DFT (r2SCAN) predicts that SrAl2O4 (space group #148) has a computed E_g^dir of 4.27 eV. Experiment gives SrAl2O4 (P21) an optical gap of 6.5 eV (onset of fundamental absorption in VUV spectra). r²SCAN+U gives VO (space group #194) an energy difference ΔE = E(AFM) − E(FM) with both states in the same structure of -592.9 meV per magnetic atom, a change in E_AFM − E_FM per 1% volume expansion of 18.46 meV per magnetic atom and a ratio of local moment magnitudes in the ferromagnetic state to those in the antiferromagnetic state of 1.09.